Computed values

Crystal & Space group & System & Theory & Remark & Result & experimental value \\
\hline
Cs$_{2}$Hf$_{11}$TaTe$_{8}$ (cesium hafnium tantalum telluride) & Cmmm, no. 65 & - & r2SCAN+rVV10 & - & V/N 28.9 Å³ per atom & - \\
(01-12)-oriented rhombohedral aluminium trifluoride surface & - & - & r2SCAN meta-GGA & - & ionization energy 10.02 eV & - \\
Ti-Co-Au-Al compound Ti$_{2}$Co$_{2}$Au$_{2}$Al & I4/mmm, no. 139 & - & r2SCAN meta-GGA & - & V/N 14.5 Å³ per atom & - \\
Fe2Au3B & P21/m & - & r2SCAN meta-GGA & the magnetic order is undecided & maximum local magnetic moment 2.63 μB; magnetic polarization J 0.74 T; absolute DOS spin polarization at E$_{F}$ 41 %; energy of the lowest non-ferromagnetic order relative to the ferromagnetic state 0.0 meV per magnetic atom & - \\
pyrochlore Lu$_{2}$V$_{2}$O$_{7}$ & - & element: O & r2SCAN+U & - & energy to create one oxygen vacancy on a crystal facet 2.23 eV & - \\
CuBS$_{2}$ & I-42d, no. 122 & - & HSE06 hybrid DFT & - & formation enthalpy -0.46 eV per atom & - \\
BaSc$_{22}$C$_{17}$ (barium scandium carbide) & P-1, no. 2 & - & r2SCAN meta-GGA & - & magnetization M 0.00 μB per atom & - \\
ZrFeP (zirconium iron phosphide) & P-62m, no. 189 & - & r2SCAN meta-GGA & - & shear modulus μ 100 GPa; Young's modulus 251 GPa & - \\
Zr$_{2}$Si$_{2}$Te$_{3}$S$_{4}$ & P-1, no. 2 & - & HSE06 hybrid DFT & - & theoretical band-gap energy 0.49 eV & - \\
Ba3Pt2Bi7 & P2/m & (10-1) surface & r2SCAN+rVV10 & - & E$_{surf}$ 0.55 J m-2 & - \\
Zn$_{2}$VN$_{3}$ (zinc vanadium nitride) & Cmc2$_{1}$, no. 36 & - & HSE06 hybrid DFT & - & theoretical minimum direct energy gap 2.53 eV & Zn2VN3 (alloy, P63mc): band gap = 2.15 eV (film, optical transmittance edge) \\
PbCe2ThGe4O16 & P1, no. 1 & - & r2SCAN meta-GGA & - & compression modulus 128 GPa & - \\
AsSeCl & P21/c & - & r2SCAN+rVV10 & - & mass per unit volume 3.72 g/cc; ΔE vs. competing phases 39 meV per atom; cohesive energy 2.80 eV per atom & - \\
Ti$_{2}$TaO$_{3}$ (titanium tantalum oxide) & P-62m, no. 189 & (10-11) slab & r2SCAN meta-GGA & - & E$_{surf}$ 1.30 J m-2 & - \\
Sr$_{3}$B$_{2}$N$_{4}$ & Pm-3m, no. 221 & - & HSE06 hybrid DFT & - & theoretical band gap with SOC 3.03 eV & - \\
Ba2ZrSe2S2 & I4/mmm & - & r2SCAN meta-GGA & - & r2SCAN high-frequency relative permittivity 6.92 & - \\
Ba-Pt-Al compound BaPtAl$_{3}$ & I4mm, no. 107 & - & r2SCAN meta-GGA & - & compression modulus 74 GPa & - \\
KLiBa$_{2}$Th$_{4}$CO$_{3}$F$_{12}$ & Cmmm, no. 65 & - & r2SCAN+rVV10 & - & theoretical band-gap energy 3.24 eV & - \\
In3AlAs4 & I-42m & - & the study of doping limits (r2SCAN, against HSE06's band edges) & - & p-type dopability limit above the valence band edge -0.36 eV; n-type doping limit below the conduction band minimum -0.91 eV & - \\
BeScAlO4 & Pnma & ion: Cu, by: interstitial, directions: 1 & r2SCAN (on a learned potential's structures, which DFT didn't relax again where its forces were small, with any size correction from that potential's own relaxations) & - & diffusion barrier of interstitial copper along the most favourable path 1.06 eV & - \\
Ba$_{7}$Bi$_{2}$Te$_{4}$ (barium bismuth telluride) & P1, no. 1 & (110) slab & r2SCAN+rVV10 & - & E$_{surf}$ 0.55 J m-2 & - \\
LiSn2Te3 & P-3m1 & (01-12) surface & r2SCAN+rVV10 & - & workfunction 4.74 eV & - \\
Ta-Ni-Cu-Zn compound TaNi$_{12}$CuZn$_{2}$ & I4/mmm, no. 139 & - & r2SCAN meta-GGA & - & mass per unit volume 10.03 g/cc; ΔE vs. competing phases 27 meV per atom; cohesive energy 4.55 eV per atom; N(E$_{F}$) 0.64 per eV per atom & - \\
Rb$_{2}$Y$_{3}$BO$_{4}$N$_{2}$ & R-3m, no. 166 & - & an estimate of Ce³⁺'s light (r2SCAN+U ΔSCF and a learned potential's force constants) & - & Ce(III) luminescence Stokes shift (est.) 0.33 eV; estimated PL linewidth of each Ce(III) doublet component at T = 300 K 246 meV & - \\
Sr$_{3}$YScO$_{6}$ (strontium yttrium scandium oxide) & R-3c, no. 167 & (10-10) slab & r2SCAN meta-GGA & - & E$_{surf}$ 1.21 J m-2 & - \\
GaAl3O6 & P-1 & - & r2SCAN meta-GGA & - & compression modulus 199 GPa & - \\
Cu$_{2}$SiSeS$_{2}$ & Cmc2$_{1}$, no. 36 & H interstitial (H$_{i}$) & the study of a defect (r2SCAN, against HSE06's band edges) & - & ΔH$_{f}$ of the defect at E$_{F}$ = E$_{VBM}$ + E$_{g}$/2 in its most favorable growth limit 1.48 eV & - \\
(101)-oriented CoNi$_{2}$GeAs surface & Pnma, no. 62 & slab: large & RPBE & - & energy of hydrogen adsorption with the revised Perdew–Burke–Ernzerhof (RPBE) functional -0.61 eV; energy of chlorine adsorption with the revised Perdew–Burke–Ernzerhof (RPBE) functional -1.00 eV; difference in energy of adsorption (H minus Cl) at the GGA-RPBE level 0.39 eV & - \\
KNb$_{2}$CS$_{2}$ & R-3m, no. 166 & - & r2SCAN meta-GGA & - & formation enthalpy -1.03 eV per atom & - \\
K$_{8}$Zn$_{4}$Ge$_{4}$O$_{15}$ & P2$_{1}$, no. 4 & - & HSE06 hybrid DFT & - & theoretical minimum direct energy gap 4.14 eV & - \\
Sr$_{2}$Ag$_{3}$Se$_{4}$ (strontium silver selenide) & P-3m1, no. 164 & - & r2SCAN meta-GGA & - & mass per unit volume 5.62 g/cc; ΔE vs. competing phases 85 meV per atom; cohesive energy 3.52 eV per atom; N(E$_{F}$) 0.53 per eV per atom & - \\
delafossite CuRhO2 & R-3m & (01-12) surface, on: cation & r2SCAN meta-GGA & - & energy change upon CO adsorption on a metal or metalloid ion -1.96 eV; energy change upon H$_{2}$O adsorption on a metal or metalloid ion -1.09 eV; relative energy of adsorption ΔE$_{ad}$(CO) − ΔE$_{ad}$(H$_{2}$O) at a surface metal or metalloid ion -0.87 eV & - \\